First-principles data

When EuHfZr2N4 (space group R3m) is calculated with PBEsol, Reuss's bound at 300 K, the Reuss bulk modulus at 300 K by PBEsol is 214.9 GPa. We ran PBEsol, Reuss's bound at 300 K on YNiAl2 (space group Cmcm) and found that its Reuss bulk modulus at 300 K by PBEsol is 92.1 GPa. When Zr5Sb3P (space group P63/mcm) is calculated with PBEsol, Reuss's bound at 300 K, the Reuss bulk modulus at 300 K by PBEsol is 113.6 GPa. When TaPdPt2 (space group P21/m) is calculated with PBEsol, Reuss's bound at 300 K, the Reuss bulk modulus at 300 K by PBEsol is 267.7 GPa. When Sc2Pd6H (space group P4/mmm) is calculated with PBEsol, Reuss's bound at 300 K, the Reuss bulk modulus at 300 K by PBEsol is 161 GPa. When Ru2NbAl (space group Fm-3m) is calculated with PBEsol, Reuss's bound at 300 K, the Reuss bulk modulus at 300 K by PBEsol is 243 GPa. When La5Ru3Al2 (space group I213) is calculated with PBEsol, Reuss's bound at 300 K, the Reuss bulk modulus at 300 K by PBEsol is 74 GPa. We ran PBEsol, Reuss's bound at 300 K on La2ThBe3Si3 (space group P63/mcm) and found that its Reuss bulk modulus at 300 K by PBEsol is 91.3 GPa. We ran PBEsol, Reuss's bound at 300 K on HoSb (space group Fm-3m) and found that its Reuss bulk modulus at 300 K by PBEsol is 65 GPa. We ran PBEsol, Reuss's bound at 300 K on NdZn (space group Pm-3m) and found that its Reuss bulk modulus at 300 K by PBEsol is 56 GPa. We ran PBEsol, Reuss's bound at 300 K on Ho3ScAs4 (space group Pm-3m) and found that its Reuss bulk modulus at 300 K by PBEsol is 83.2 GPa. When MgB4 (space group Pnma) is calculated with PBEsol, Reuss's bound at 300 K, the Reuss bulk modulus at 300 K by PBEsol is 153 GPa. When NiSi2P3 (space group Cm) is calculated with PBEsol, Reuss's bound at 300 K, the Reuss bulk modulus at 300 K by PBEsol is 111.1 GPa. When Hf3Al2 (space group P42/mnm) is calculated with PBEsol, Reuss's bound at 300 K, the Reuss bulk modulus at 300 K by PBEsol is 118 GPa. We ran PBEsol, Reuss's bound at 300 K on AcB2C2 (space group I4/mcm) and found that its Reuss bulk modulus at 300 K by PBEsol is 147 GPa. We ran PBEsol, Reuss's bound at 300 K on SrLaNi4P4 (space group Cmmm) and found that its Reuss bulk modulus at 300 K by PBEsol is 100.9 GPa. We ran PBEsol, Reuss's bound at 300 K on GaGe2Sb (space group R3m) and found that its Reuss bulk modulus at 300 K by PBEsol is 55.3 GPa. We ran PBEsol, Reuss's bound at 300 K on LiBaBi (space group Pnma) and found that its Reuss bulk modulus at 300 K by PBEsol is 27 GPa. When Pd2Ga (space group Pnma) is calculated with PBEsol, Reuss's bound at 300 K, the Reuss bulk modulus at 300 K by PBEsol is 167.1 GPa. Experiment gives Hf2SnC (P63/mmc) a bulk modulus of 169 GPa (211 MAX phase, hexagonal, powder, 300 K, high-pressure energy-dispersive XRD in DAC). We ran PBEsol, Reuss's bound at 300 K on Hf2SnC MAX phase and found that its Reuss bulk modulus at 300 K by PBEsol is 143.8 GPa. We ran PBEsol, Reuss's bound at 300 K on Ba3Sr (space group P63/mmc) and found that its Reuss bulk modulus at 300 K by PBEsol is 8.9 GPa. When Hg4SbTe3 (space group P-43m) is calculated with PBEsol, Reuss's bound at 300 K, the Reuss bulk modulus at 300 K by PBEsol is 40.8 GPa. We ran PBEsol, Reuss's bound at 300 K on Sc2MgIn (space group Fm-3m) and found that its Reuss bulk modulus at 300 K by PBEsol is 62.3 GPa. When YbRu2Si2 (space group I4/mmm) is calculated with PBEsol, Reuss's bound at 300 K, the Reuss bulk modulus at 300 K by PBEsol is 141.8 GPa.